Simulation summary

compound	space group	measured	theory	calculated E_gap [eV]
monoclinic zirconia	P21/c	band gap 5.5 eV	LDA	3.45